Simulation summary

PBEsol predicts that In3GaP4 (Pmmm) has a density of 5.604 g/cm³, a mean distance to the nearest neighbour of 2.701 Å, a lattice constant a of 3.787 Å, a lattice constant b of 3.805 Å, a lattice constant c of 11.07 Å and a mean distance from the Ga site to its 8 nearest neighbours of 2.632 Å.
PBEsol gives Ru2Co (P-3m1) a density of 11.60 g/cm³, a mean distance to the nearest neighbour of 2.521 Å, a lattice constant a of 2.650 Å, a lattice constant c of 12.29 Å and a mean distance from the Co site to its 12 nearest neighbours of 2.561 Å.
PBE gives Al2In3PSb4 (R3m) a density of 4.786 g/cm³, a mean distance to the nearest neighbour of 2.670 Å, a lattice constant a of 4.481 Å and a lattice constant c of 54.85 Å.
r2SCAN gives RuSb4 (P21/c) a density of 7.679 g/cm³, a mean distance to the nearest neighbour of 2.681 Å, a lattice constant a of 5.699 Å, a lattice constant b of 5.656 Å, a lattice constant c of 8.025 Å and a β of the conventional cell of 100.5 °.
r2SCAN gives BaPbZr2O6 (I-42m) a density of 7.137 g/cm³, a mean distance to the nearest neighbour of 2.229 Å, a lattice constant a of 5.870 Å, a lattice constant c of 8.413 Å and a mean distance from the Ba site to its 8 nearest neighbours of 2.861 Å.
PBE predicts that C2SiV (P3m1) has a density of 3.877 g/cm³, a mean distance to the nearest neighbour of 1.910 Å, a lattice constant a of 3.127 Å, a lattice constant c of 10.43 Å and a mean distance from the V site to its 4 nearest neighbours of 1.954 Å.
PBEsol gives MnRu2Ge (Fm-3m) (remark: not the ground state) a density of 10.51 g/cm³, a mean distance to the nearest neighbour of 2.567 Å, a lattice constant a of 5.929 Å and a mean distance from the Ru site to its 8 nearest neighbours of 2.567 Å. Measurements on it find a = 5.985 Å (powder).
PBEsol gives MnP-type PdGe (Pnma) a density of 9.403 g/cm³, a mean distance to the nearest neighbour of 2.487 Å, a lattice constant a of 5.737 Å, a lattice constant b of 3.544 Å, a lattice constant c of 6.219 Å and a mean distance from the Pd site to its 6 nearest neighbours of 2.565 Å. When it is measured, a = 5.782, b = 3.481, c = 6.259 Å (diffraction, on the paper's own axes).
PBEsol predicts that CO8Si3 (C2) has a density of 2.640 g/cm³, a mean distance to the nearest neighbour of 1.524 Å, a lattice constant a of 6.578 Å, a lattice constant b of 6.567 Å, a lattice constant c of 6.529 Å and a β of the conventional cell of 90.35 °.
PBEsol predicts that Hf2TiSiO8 (I-4m2) has a density of 6.801 g/cm³, a mean distance to the nearest neighbour of 1.780 Å, a lattice constant a of 6.673 Å, a lattice constant c of 6.151 Å and a mean distance from the Ti site to its 4 nearest neighbours of 1.785 Å.
PBE predicts that TiSi3O8 (C2/m) has a density of 4.147 g/cm³, a mean distance to the nearest neighbour of 1.799 Å, a lattice constant a of 8.632 Å, a lattice constant b of 5.560 Å, a lattice constant c of 4.340 Å and a β of the conventional cell of 90.84 °.
PBE gives GeO2 (C2) a density of 2.880 g/cm³, a mean distance to the nearest neighbour of 1.763 Å, a lattice constant a of 7.945 Å, a lattice constant b of 12.77 Å, a lattice constant c of 5.210 Å and a β of the conventional cell of 114.1 °. Experiment gives GeO2 (α) a density of 6.239 g/cm³.
PBE predicts that Ga2Sn2Sr (Imm2) has a density of 5.620 g/cm³, a mean distance to the nearest neighbour of 2.911 Å, a lattice constant a of 5.032 Å, a lattice constant b of 5.189 Å, a lattice constant c of 10.51 Å and a mean distance from the Sn site to its first shell of neighbours of 2.880 Å.
PBE gives AgCl3Li2 (C2/m) a density of 3.316 g/cm³, a mean distance to the nearest neighbour of 2.604 Å, a lattice constant a of 6.543 Å, a lattice constant b of 11.31 Å, a lattice constant c of 6.554 Å and a β of the conventional cell of 109.7 °.
PBEsol gives B2Fe (P6/mmm) a density of 6.077 g/cm³, a mean distance to the nearest neighbour of 1.900 Å, a lattice constant a of 3.033 Å, a lattice constant c of 2.656 Å and a mean distance from the Fe site to its 12 nearest neighbours of 2.198 Å. Experimentally, it has a = 3.045, c = 3.035 Å (diffraction).
PBEsol predicts that NaNbO3 (R3c) has a density of 4.566 g/cm³, a mean distance to the nearest neighbour of 1.998 Å, a lattice constant a of 5.490 Å, a lattice constant c of 13.70 Å and a mean distance from the Na site to its 6 nearest neighbours of 2.479 Å. Experiment gives it a = 5.481, c = 13.685 Å (12 K, neutron powder diffraction). Experiment gives NaNbO3 (perovskite type) a density of 4.556 g/cm³ (X-ray cell volume).